LDA run on titanium phosphide [P-6m2, no. 187] finished: formation energy from the elements = -1.10 eV/atom [observed: TiP (hexagonal, P63/mmc): formation enthalpy = -283 kJ/mol (298 K)]
PBE run on GaSbO4 [P3121] finished: average volume per atom = 16.3 Å³/atom
GFN1-xTB (tight binding) run on W4S5Se3 [Pm, no. 6], -0.5% (001) biaxial strain (remark: doubtful) finished: electron effective mass m* = 0.64 m₀
PBEsol run on TiHfO4 [Pnc2, no. 30], at the lattice parameters of SnHfO4 finished: lowest zone-centre optic mode frequency (negative when imaginary) = 92.10 1/cm, average electronic part of the relative permittivity = 5.828, long-wavelength refractive index n∞ averaged over polarisation directions = 2.414 [observed: TiHfO4 (orthorhombic, Pbcn): refractive index = 2.08 (film, at 550 nm, as deposited, XPS Hf:Ti 0.48:0.52)]
r2SCAN run on Pb2Sn2I7Br, sheet finished: calculated minimum vertical band gap = 2.867 eV
PBEsol run on Al2PAs [R3m], +1.5% biaxial strain in the (0001) plane finished: lowest zone-centre optic mode frequency (negative when imaginary) = 86.64 1/cm
PBEsol run on Y2InGaO6 [P-6m2], at 6 GPa finished: a-axis length = 3.552 Å, cell parameter along the c axis = 11.65 Å, density = 5.977 g cm⁻³, mean nearest-neighbour distance = 2.037 Å, average nearest-neighbor distance at the 6-coordinate Y site = 2.258 Å
PBE run on CdSnSSe [P4/mmm, no. 123] finished: a-axis length = 4.120 Å, cell parameter along the c axis = 5.692 Å, density = 5.880 g cm⁻³, mean nearest-neighbour distance = 2.846 Å, minimum first-shell distance around Sn = 2.846 Å, longest Sn–neighbour distance in the first coordination sphere = 2.914 Å
PBE run on HfTiTaNbN4 [P2/m, no. 10] finished: density of electronic states g(E) within roughly 0.2 eV on either side of the Fermi level = 0.382 states/eV per atom
HSE06 run on AlSb [F-43m], -1.6% uniaxial strain along [110] finished: calculated VBM–CBM gap = 1.72 eV [observed: unstrained AlSb (F-43m): band gap = 1.62 eV (300 K)]
rev-vdW-DF2 run on Al3B5N8 [Pmm2], at 0.5 GPa finished: average volume per atom = 10.1 Å³/atom
LDA+U run on CrAlO2Cl2 [Pmm2, no. 25], uniaxial [010] strain of +1.5% finished: maximum site-projected spin moment = 2.889 μ_B, strain energy Es = 2.349 meV per atom, stress along the uniaxial loading direction (positive for tension) = 3.387 GPa
PBEsol run on Li12Bi4SO11 [Amm2, no. 38] finished: average volume per atom = 12.5 Å³/atom
r2SCAN+D3(BJ) run on WSeTe, sheet, +2% biaxial strain in its plane finished: strain energy Es = 10.82 meV per atom, average in-plane stress (tensile positive) = 2.468 N/m
PBE+U run on EuHgCl4 [I41/a] finished: a-axis length = 6.866 Å, cell parameter along the c axis = 14.55 Å
PBEsol+D3 run on CdHgTe2 [P3m1] finished: lowest zone-centre optic mode frequency (negative when imaginary) = 14.10 1/cm
PBEsol run on Nb2VCN2 [P-3m1, no. 164] finished: density of electronic states g(E) within roughly 0.2 eV on either side of the Fermi level = 0.628 states/eV per atom, maximum site-projected spin moment = 0.003 μ_B, degree of spin polarisation around EF = 23.42 %
MACE-MPA-0 (machine-learned potential) run on RuCoCu4Al6 [P2/m, no. 10] finished: average volume per atom = 13.8 Å³/atom
LDA run on silver aluminate [R-3m, no. 166] finished: density = 6.881 g cm⁻³, mean nearest-neighbour distance = 2.059 Å, a-axis length = 2.831 Å, cell parameter along the c axis = 17.40 Å, average nearest-neighbor distance at the 6-coordinate Ag site = 2.525 Å [observed: a = 2.89, c = 18.27 Å]
PET-OMat-S (machine-learned potential) run on VMoS5 [I4mm] finished: formation energy from the elements = -0.21 eV/atom
PBE run on WZrS2Te2 [P-6m2], +0.5% biaxial strain in the (0001) plane finished: calculated VBM–CBM gap = 0.00 eV
PET-OMat-S (machine-learned potential) run on Mn2CoNi [Pmmm], -1% biaxial strain in the (001) plane finished: strain energy Es = 3.208 meV per atom, mean in-plane normal stress in the tension-positive convention = -5.071 GPa
r2SCAN run on hexagonal iron germanide finished: density of electronic states g(E) within roughly 0.2 eV on either side of the Fermi level = 0.542 states/eV per atom, degree of spin polarisation around EF = -1.31 %, maximum site-projected spin moment = 2.306 μ_B [observed: ordered moment = 1.6 μB (single crystal, for Fe, 4.2 K, single-crystal neutron diffraction)]
PBE+D3(BJ) run on GeSSe [P3m1] finished: formation energy from the elements = -0.23 eV/atom
rev-vdW-DF2 run on rock-salt SiC [Fm-3m] finished: density of electronic states g(E) within roughly 0.2 eV on either side of the Fermi level = 0.150 states/eV per atom, total energy with respect to the P63mc structure = 739.4 meV per atom
GFN1-xTB (tight binding) run on tungsten trisulfide [P4/nmm, no. 129], under an applied pressure of 1 GPa (remark: doubtful: it relaxed to a cell whose proportions differ from the given one's by over 8%) finished: average volume per atom = 26.2 Å³/atom
r2SCAN run on famatinite Cu3SbS4, -0.75% (001) biaxial strain finished: ε⊥ (normal to the (001) plane) = 0.936 %
SCAN run on Ga4B2N3P3 [P3m1], on the lattice of Al4B2N3P3 finished: density of electronic states g(E) within roughly 0.4 eV on either side of the Fermi level = 0.144 states/eV per atom
PBEsol run on MgZnO2 [R3m] (remark: without LO-TO splitting) finished: highest optical phonon frequency at Γ = 542 1/cm
PET-OMat-S (machine-learned potential) run on Co2Ni3Si10 [I4/mmm], -4.5% biaxial strain in the (001) plane finished: average volume per atom = 12.7 Å³/atom
r2SCAN run on GeSiN2O [Cm, no. 8], -1.5% (001) biaxial strain finished: average volume per atom = 12.5 Å³/atom
PBEsol run on Ga7As6Sb [I-4m2], -1.6% biaxial strain in the (001) plane finished: calculated VBM–CBM gap = 0.21 eV